DFT results

| crystal | space group | system | method | remark | result | measured |
|---|---|---|---|---|---|---|
| Al₂As₇Ga₂In₃ | I-4m2, tetragonal | - | DFT (LDA) | doubtful: the gap is so narrow that the bands may be crossed or inverted | calculated Eg 0.1 eV | - |
| GaPdSn | F-43m, cubic | - | hybrid DFT (HSE06) | - | calculated Eg 0.0 eV | - |
| Cd2Zn2S3Se | Cmm2 | - | MACE-MPA-0 (machine-learned potential) | - | GH 21.30 GPa; Young's modulus (Voigt–Reuss–Hill average) 56.67 GPa; Voigt-Reuss-Hill Poisson ratio ν_VRH 0.330; polycrystalline longitudinal sound velocity 4.271 km/s; vt (polycrystal) 2.151 km/s; Debye temperature from elastic constants 249.2 K | - |
| Cu₂Sn₂Zr | I4/mmm, tetragonal | - | OFR2 | - | V/N 19 Å^3/atom | - |
| Ba5SSe4 | Immm | +2.4% uniaxial strain along [010] | AM05 | - | calculated direct gap Eg,dir 2.181 eV | - |
| Fe₃Y₂Zn | R-3m, rhombohedral | - | DFT (r2SCAN) | - | net magnetization 0.9 μB per atom | - |
| TiNiGe | P-6m2 | - | DFT-PBEsol | - | electronic DOS in a window of about ±0.2 eV centered on the Fermi energy 0.688 states/eV per atom; Fermi velocity averaged over the Fermi surface 2.926 10⁵ m/s; GH 84.84 GPa; Young's modulus (Voigt–Reuss–Hill average) 218.2 GPa; C11 324.9 GPa; C12 144.8 GPa | - |
| N₂SiSr | I-42d, tetragonal | lattice fixed to that of SrGeN₂ | evGW0@PBEsol | - | calculated direct gap Eg,dir 4.359 eV | unstrained N2SiSr (P21/c): optical gap 4.2 eV (roughly, at an unstated temperature) |
| Bi₂O₇Sr₂ | Imma, orthorhombic | - | DFT (r2SCAN) | doubtful | reciprocal of the direction-averaged inverse hole effective mass 1.985 m0 | - |
| AlIn₃P₂Sb₂ | P3m1, trigonal | - | MACE-MPA-0 (machine-learned potential) | - | C44 18.80 GPa; Voigt-Reuss-Hill Poisson ratio ν_VRH 0.323; Vickers hardness predicted by an empirical model 3.222 GPa; polycrystalline longitudinal sound velocity 4.144 km/s; vt (polycrystal) 2.121 km/s; Debye temperature from elastic constants 228.6 K | - |
| Mn4STe3 | R3m | - | BLYP | not the ground state; doubtful: it includes the strain energy of another functional's geometry | formation energy -0.3 eV/atom | - |
| BeLi2Cl4 | I-42m | - | hybrid DFT (HSE06) | - | incompressibility 18 GPa | - |
| Co₂C (dicobalt carbide) | Pnnm, orthorhombic | +2.4% axial strain along [100] at fixed cross-section | hybrid DFT (HSE06) | - | calculated Eg 0.0 eV | - |
| Ge₄LuZr | Pm, monoclinic | - | DFT-PBEsol | doubtful: it relaxed to a cell whose proportions differ from the given one's by over 8% | Debye temperature from elastic constants 367.0 K | - |
| AgIO₄ (silver metaperiodate) | I4₁/a, tetragonal | - | DFT-PBEsol | - | calculated density 6.104 g cm⁻³; average nearest-neighbour interatomic distance 1.925 Å; a-axis lattice constant 5.285 Å; c 11.64 Å; mean I-site bond distance (CN = 4) 1.822 Å | density 5.68 g/cm³ (tetragonal), a = 5.37, c = 12.1 Å (scheelite type) |
| Mo₂SSe₂Te | R3m, rhombohedral | (0001) biaxial strain, ε = +1.2% | rVV10 | without LO-TO splitting | ω_max(Γ) 394 1/cm | - |
| HfSe₅ | Cmcm, orthorhombic | - | revTPSS | doubtful: it includes the strain energy of another functional's geometry | formation energy -0.7 eV/atom | - |
| Al₂AsBi | C222, orthorhombic | - | DFT-PBEsol | - | vt (polycrystal) 2.401 km/s; Debye temperature from elastic constants 265.4 K | - |
| AlGaMgS₂SeTe | P1, triclinic | (001) biaxial strain, ε = -1.6% | HSE12 | - | calculated direct gap Eg,dir 3.338 eV; E(ε) − E(0) 2.002 meV per atom; average in-plane stress (σxx + σyy)/2 (tensile > 0) -0.800 GPa | - |
| BaAgI2Br | C2 | - | DFT-PBEsol | - | reciprocal of the direction-averaged inverse hole effective mass 0.707 m0; GH 7.18 GPa; Young's modulus (Voigt–Reuss–Hill average) 19.35 GPa; maximum zone-centre phonon frequency ω_max of the modelled cell 146.6 1/cm; formation energy referenced to the C2/m phases of BaAgI₃ and BaAgBr₃ 11.77 meV per atom; Voigt-Reuss-Hill Poisson ratio ν_VRH 0.348 | - |
| Al₅N₆Sc | P31m, trigonal | - | DFT (r2SCAN) | - | calculated density 3.326 g cm⁻³; average nearest-neighbour interatomic distance 1.899 Å; a-axis lattice constant 5.515 Å; c 5.001 Å; mean Sc-site bond distance (CN = 4) 2.095 Å | - |
| Ge₂H₆NaRb | Pm, monoclinic | lattice fixed to that of KNaGe₂H₆ | SCAN0 | - | calculated direct gap Eg,dir 3.763 eV | - |
| Cs₂PdPt₂Se₄ | Fmmm, orthorhombic | - | MACE-MPA-0 (machine-learned potential) | - | GH 5.86 GPa; Young's modulus (Voigt–Reuss–Hill average) 15.86 GPa; maximum zone-centre phonon frequency ω_max of the modelled cell 229.8 1/cm; formation energy referenced to the Fmmm phases of Cs₂Pt₃Se₄ and Cs₂Pd₃Se₄ -10.19 meV per atom; Voigt-Reuss-Hill Poisson ratio ν_VRH 0.353; polycrystalline longitudinal sound velocity 2.000 km/s | - |
| SrPt2Cd3 | P6/mmm | - | WC | doubtful: it includes the strain energy of another functional's geometry | formation energy -0.5 eV/atom | - |
| Au₃Mg₂W | P4/mmm, tetragonal | - | SOGGA | without LO-TO splitting | ω_max(Γ) 264 1/cm | - |
| LaNiSn | P6₃/mmc, hexagonal | - | DFT-PBEsol | - | incompressibility 75 GPa | - |
| CN₃RuW₃ | P-6m2, hexagonal | - | DFT (r2SCAN) | - | V/N 10 Å^3/atom | - |
| AgCuHfMgTe₄ | I-4, tetragonal | - | DFT (r2SCAN) | - | calculated Eg 1.3 eV | - |
| LaMo₂N₆Y | Pm, monoclinic | under uniaxial strain of -2.4% in the [001] direction | DFT-PBEsol | without LO-TO splitting | ω_max(Γ) 932 1/cm | - |
| SbSBr | C2/m | at 8 GPa | HSE06+D3 | without LO-TO splitting | ω_max(Γ) 351 1/cm | - |
| LiRh₆Si₄ | P-6m2, hexagonal | - | BLYP | - | V/N 15 Å^3/atom | - |
| B₂LaNRh₂ | I4/mmm, tetragonal | - | DFT (r2SCAN) | - | calculated density 8.364 g cm⁻³; average nearest-neighbour interatomic distance 1.922 Å; a-axis lattice constant 3.904 Å; c 9.910 Å; mean Rh-site bond distance (CN = 4) 2.203 Å | - |